Calculated properties

At the hybrid DFT (HSE06) level, ordered SnS0.8Te0.2 [C2/m, monoclinic] shows a calculated band gap of 0.00 eV.
According to DD-r2SCANH, KMg4P3 [R-3m] has a calculated band gap of 2.41 eV.
At the HSE12s level, YAgZnAl2 [I4mm] (on the lattice of YCuZnAl2) shows a calculated band gap of 0.00 eV.
At the HSEsol level, BaCdPt2Ga [I-4m2, tetragonal] shows a calculated band gap of 0.00 eV.
According to DFT-PBEsol, rock-salt GaN has a calculated band gap of 0.54 eV. Experiment gives GaN (hexagonal, P63mc) a band gap of 3.4 eV.
According to DD-RSH-CAM, chalcopyrite MgSiAs2 has a calculated band gap of 1.93 eV. In the lab, it shows a band gap of 1.83 eV.
At the HISS level, Lu2BiSbO8 [C2, monoclinic] shows a calculated band gap of 3.40 eV.
At the HSE06+D3(BJ) level, TlGaSSe [P63mc] shows a calculated band gap of 0.94 eV.
At the HISS level, CoAlRuCu [I4/mmm, tetragonal] shows a calculated band gap of 0.00 eV.
At the HISS level, TaMo3Au2 [Amm2] shows a calculated band gap of 0.00 eV.
According to hybrid DFT (HSE06), alpha-Zn2V2O7 (+1.5% [010]/[100] shear strain) has a calculated band gap of 4.03 eV.
According to GW (G0W0@r2SCAN), Rb2LiIrO6 [Fm-3m, cubic] has a calculated band gap of 1.42 eV.
According to LC-ωPBE, HfSn2GeO8 [Cmm2, orthorhombic] has a calculated band gap of 9.35 eV.
At the HSEsol level, AlCu [P6/mmm] (-1.2% uniaxial strain along [1-100]) shows a calculated band gap of 0.00 eV. When unstrained AlCu (C2/m) is measured, the band gap is 0 eV (metallic, no gap).
According to optPBE-vdW, ZrSe5 [Cmcm, orthorhombic] (uniaxially strained by -0.8% along [001]) has a calculated band gap of 0.00 eV.
At the HSEsol level, Sb3AsS2Se4 [Cm, monoclinic] shows a calculated band gap of 0.62 eV.